Calculated properties

Y3Rh2Ge4 (C2/m) was studied in r2SCAN, where its 4p orbital population per Ge atom (occupied states) equals 2.9 and its Ge 4p-band center vs. EF (occupied states) equals -3.18 eV.
Ba5Gd8Co4O21 (I4/m) was studied in r2SCAN+U, where its crystal density equals 7.51 g/cm³.
Mg5Rh2 (R-3m) was studied in r2SCAN, where its incompressibility equals 72 GPa.
Within r2SCAN, ScMn4As2 (P42/mnm) is found to have an EFG tensor eigenvalue Vzz for Sc of 1.38 ×10²¹ V/m², an electric field gradient asymmetry η at the scandium nucleus of 0.44, a Sc quadrupolar coupling constant CQ (absolute value) of 7.35 MHz, a maximum scandium nuclear quadrupole resonance (NQR) frequency of 1.54 MHz, an EFG tensor eigenvalue Vzz for Mn of -4.85 ×10²¹ V/m² and an electric field gradient asymmetry η at the manganese nucleus of 0.13.
Within r2SCAN+rVV10 shifted to the HSE06 gap, Rb2NaTlP2 (Ibam) is found to have a calculated absorption onset energy minus bandgap of 0.21 eV, a direct absorption onset at α = 10 μm⁻¹ of 1.97 eV, a 589 nm absorption coefficient due to k-conserving transitions of 12 per μm and an ideal solar cell efficiency for a 0.5 μm thick absorber with direct absorption only of 27.5 %.
Nb4GaC2Sb (P-6m2) was studied in r2SCAN, where its DOS(EF) equals 0.34 per eV per atom.
Within r2SCAN, Cu3BSe4 (I-42m) is found to have a mean Bader atomic volume of copper of 14.3 Å3, a mean Bader atomic volume of boron of 7.0 Å3 and a mean Bader atomic volume of selenium of 24.6 Å3.
ErPt2Si2 (P4/nmm) was studied in r2SCAN, where its position of the reflectivity dip equals 450 nm and its reflectivity at the dip equals 36 %.
Within r2SCAN, Pd5CuZn6 (Cmmm) (remark: metallic, and in good metals electrons carry most of the heat) is found to have a bulk modulus divided by modulus of rigidity of 2.87, a P-wave velocity VP of 4.77 km s⁻¹, a vt of 2.33 km s⁻¹, a Debye-averaged speed of sound of 2.61 km s⁻¹, a T_Debye of 325 K and a minimal lattice thermal conductivity (k_min) of 0.91 W/(m·K).
Within r2SCAN, MoCr2C (Cmcm) is found to have an ωp of 3.80 eV, an rms electron group velocity at EF of 2.96 ×10⁵ m/s, a ρλ of 11.0 ×10⁻¹⁶ Ω m², a minimum plasma frequency of 2.58 eV, an ωp,max of 4.62 eV and a best-axis ρλ of 8.17 ×10⁻¹⁶ Ω m².
Within r2SCAN+rVV10, C3H10CdNO7P (Cc) is found to have a volume of 9 Å³ per atom. Measurements on it find a volume of 8.83 Å³/atom (153 K, diffraction).
YbPtH4 (Cmcm) was studied in r2SCAN, where its shortest Pt–H distance equals 1.72 angstrom and its shortest Yb–H distance equals 2.33 angstrom.
Within r2SCAN+rVV10, Be2Te7Cl6 (Pnnm) is found to have a second-order elastic constant C11 of 45.1 GPa, a second-order elastic constant C12 of 12.6 GPa, a second-order elastic constant C13 of 19.6 GPa, a second-order elastic constant C22 of 30.3 GPa, a second-order elastic constant C23 of 11.1 GPa and a second-order elastic constant C33 of 42.0 GPa.
Within r2SCAN, Sc6Ir2O (P21/c) is found to have an incompressibility of 96 GPa.
Ti5TaFe4 (P4/mmm) was studied in r2SCAN, where its unscreened Drude ħω_p equals 3.32 eV, its smallest eigenvalue of the unscreened plasma frequency tensor equals 2.26 eV, its energy of the lowest plasmon mode equals 10.43 eV, its fraction of incident sunlight absorbed by an opaque specimen equals 42 %, its light transmittance τv of a 10 nm layer equals 13 % and its width of the photon-energy range with hyperbolic dispersion equals 0.00 eV.
Within r2SCAN+rVV10, LiMn3S4F2 (P-3m1) is found to have an unscreened Drude ħω_p of 2.13 eV, a smallest eigenvalue of the unscreened plasma frequency tensor of 0.08 eV, an energy of the lowest plasmon mode of 18.08 eV, an interband transition threshold of 0.38 eV, a fraction of incident sunlight absorbed by an opaque specimen of 72 % and a light transmittance τv of a 10 nm layer of 59 %.
C5H8FNO2 (P212121) was studied in r2SCAN+rVV10 shifted to the HSE06 gap, where its long-wavelength index of refraction equals 1.59, its clamped-ion dielectric permittivity ε(∞) equals 2.53, its refractive index at a wavelength of 589 nm equals 1.60, its birefringence in the long-wavelength limit equals 0.061, its optical birefringence at 589 nm equals 0.065 and its Abbe coefficient equals 71.
Within r2SCAN, Sr2Zn3Ge (Pmm2) is found to have a C_abs/V of a small sphere in water (400–700 nm) of 25 μm²/μm³ and a C_abs/V of a small sphere in water (700–1350 nm) of 9.0 μm²/μm³.
Ca3Ni2Zn2Sb4 (P-3m1) was studied in r2SCAN, where its enthalpy of formation equals -0.6 eV atom⁻¹.
Ta3Nb8 (C2/m) was studied in r2SCAN, where its width of the photon-energy range with hyperbolic dispersion equals 0.00 eV and its average interband ε₂ between 800 and 2500 nm equals 13.
Within r2SCAN, La2Ir4CuGa3 (P-4m2) is found to have a 3d orbital population per Cu atom (occupied states) of 9.7, a Cu 3d-band center vs. EF (occupied states) of -2.70 eV, a 4s orbital population per Ga atom (occupied states) of 1.2, a Ga 4s-band center vs. EF (occupied states) of -7.10 eV, a 4p orbital population per Ga atom (occupied states) of 2.2 and a Ga 4p-band center vs. EF (occupied states) of -3.36 eV.
Within r2SCAN+rVV10, Cd2ZnTe3 (Cc) is found to have an EFG tensor eigenvalue Vzz for Zn of -0.33 ×10²¹ V/m², an electric field gradient asymmetry η at the zinc nucleus of 0.50, a Zn quadrupolar coupling constant CQ (absolute value) of 0.978 MHz and a maximum zinc nuclear quadrupole resonance (NQR) frequency of 0.281 MHz.
CuCrP2Se6 (C2) was studied in r2SCAN+rVV10, where its crystal density equals 4.88 g/cm³.
Within r2SCAN+rVV10, Na2MnZr2Te6 (C2/m) is found to have a me* (DOS) of 2.5 m_e, an electron effective density of states (Nc) at room temperature of 1e+20 cm^-3, a separation between the lowest conduction band and the next one of the same spin of 0.01 eV, a hole effective mass of 0.58 m_e, a density of states effective mass of holes of 1.3 m_e and an effective valence band density of states (300 K) of 3.7e+19 cm^-3.
PbBi2Nb2O9 (Cmc21) was studied in r2SCAN, where its electron effective mass m* equals 1.30 m_e.
Ca4CmO(BO3)3 (Cm) was studied in r2SCAN, where its magnitude of the Cm spin magnetic moment with spin-orbit coupling equals 6.14 Bohr magnetons.
Within r2SCAN, Y2MgInN (P4/mmm) is found to have a calculated bandgap of 0.0 eV.
C10H10Cl4CuN2S (P-1) was studied in r2SCAN+rVV10, where its calculated smallest direct gap equals 1.33 eV.
Within r2SCAN, LaIrP2 (R-3m) is found to have an optical dielectric constant (real part, 633 nm) of 9.5 and an imaginary part of the dielectric constant at a wavelength of 633 nm of 19.
Within r2SCAN, Co8Ge2B3 (Pmmn) is found to have a mean Bader charge on cobalt atoms of 0.14 e, a mean Bader charge on germanium atoms of -0.07 e and a mean Bader charge on boron atoms of -0.33 e.
Within r2SCAN, CaTa2F11 (Ibam) is found to have a DOS at the Fermi level (SOC included) of 0.06 per eV per atom and a cohesive energy including spin-orbit coupling of 5.49 eV atom⁻¹.
Within r2SCAN+rVV10, Sr4Ni3Bi8 (P-4m2) is found to have a width of the photon-energy range with hyperbolic dispersion of 0.00 eV and an average interband ε₂ between 800 and 2500 nm of 20.